DFT results

Sb2SeTe2, freestanding sheet, +2.4% in-plane biaxial strain / PET-OMat-S (machine-learned potential) (remark: without LO-TO splitting) / highest zone-center phonon 163 cm⁻¹
Heusler VFe2Al, -4.5% uniaxial strain parallel to [001] / DFT (LDA) (remark: without LO-TO splitting) / highest zone-center phonon 441 cm⁻¹
In2SeS (P3m1) / PBE+D3(BJ) (remark: without LO-TO splitting) / highest zone-center phonon 272 cm⁻¹
SiGe (P3m1), under uniaxial strain of +1.5% in the [0001] direction, other dimensions fixed / DFT-PBEsol (remark: without LO-TO splitting) / highest zone-center phonon 471 cm⁻¹; vs lab value: Si0.5Ge0.5 (diamond-type random alloy, Fd-3m): highest zone-centre phonon 490 cm⁻¹ (film, 300 K, Raman scattering)